Q: What does HSE06 hybrid DFT give for BeS2TeZn2 in P3m1?
A: The calculated Eg^dir is 1.462 eV.

Q: What does HISS+SOC give for cubic O3W (shear strain of +2.25% between the [001] and [110] directions)?
A: The calculated Eg^dir is 3.204 eV, the strain-induced change in total energy is 1.762 meV per atom and the shear stress is 1.885 GPa.
Experiment gives unstrained O3W (P21/c) a smallest direct gap of 3.5 eV (direct optical gap, photoelectrochemical).

Q: What does DFT-LDA give for Cd2O6SrW in C2/m?
A: The calculated Eg^dir is 1.847 eV.

Q: What does DSH+SOC give for La4N2O3 in C2/m?
A: The calculated Eg^dir is 3.354 eV.

Q: What does B3PW91 give for Cd2MgSSe3Zn in Pm?
A: The calculated Eg^dir is 2.209 eV.

Task: estimate the r2SCAN meta-GGA result for Mg6S8Zr in Fm-3m.
Answer: calculated Eg^dir 2.442 eV

Q: What does DFT-LDA give for SrPtWO6 in P312?
A: The calculated Eg^dir is 1.925 eV.

Task: estimate the HSE06 hybrid DFT result for Rb2AgInCl6 in Fm-3m (on the lattice of Rb2AgGaCl6).
Answer: calculated Eg^dir 2.283 eV

Task: estimate the HSE06 hybrid DFT result for NbPRu in F-43m.
Answer: calculated Eg^dir 2.501 eV

Q: What does HSE12 give for In3O6Sc in P-6m2?
A: The calculated Eg^dir is 3.555 eV.

Q: What does HSE06 hybrid DFT give for AlSiP in R3m?
A: The calculated Eg^dir is 2.612 eV.

Task: estimate the TM result for TaGaSeCl4 in C2 (-1% uniaxial strain along [100]).
Answer: calculated Eg^dir 1.932 eV

Q: What does DFT-LDA give for K2O in P42/mnm?
A: The calculated Eg^dir is 0.636 eV.

Q: What does DD-r2SCANH give for chalcopyrite As2MgSi?
A: The calculated Eg^dir is 1.954 eV.
In experiments on it, the band gap is 1.83 eV.

Task: estimate the evGW0@r2SCAN result for Al2SeSn in I-42d ((110) biaxial strain, ε = +2%).
Answer: calculated Eg^dir 1.630 eV

Q: What does HSE06 hybrid DFT give for ordered ZnS0.6Te0.4 in R3m?
A: The calculated Eg^dir is 1.186 eV.

Task: estimate the evGW0@r2SCAN result for Br6CdRb2Sn in R3.
Answer: calculated Eg^dir 3.801 eV

Q: What does DFT-LDA give for Br6K2S in Fm-3m?
A: The calculated Eg^dir is 1.603 eV.

Task: estimate the HSE06 hybrid DFT result for Se5TeZn6 in P3m1.
Answer: calculated Eg^dir 1.476 eV

Q: What does HSE03 give for Cd2O2PbS2Sr in P3m1 (with the lattice vectors of SrPbZn2O2S2)?
A: The calculated Eg^dir is 3.039 eV.

Q: What does DD-r2SCANH give for Li2MgSnSe4 in I-4?
A: The calculated Eg^dir is 3.492 eV.
In the lab, Li2MgSnSe4 (orthorhombic diamond-like, Pmn21) shows a band gap of 2.62 eV (powder, 300 K, UV-vis-NIR diffuse reflectance).

Q: What does r2SCAN0 give for HfN2OTi in I4mm?
A: The calculated Eg^dir is 3.542 eV.

Q: What does HSE06 hybrid DFT give for Sn2CdO2Cl2 in C2/m (on the lattice of Sn2ZnO2Cl2)?
A: The calculated Eg^dir is 3.033 eV.

Task: estimate the HSE06 hybrid DFT result for PtSrTe in I41md (with the lattice vectors of BaPtTe) (remark: doubtful: the k-points may have missed a band edge, or a crossing of bands).
Answer: calculated Eg^dir 0.186 eV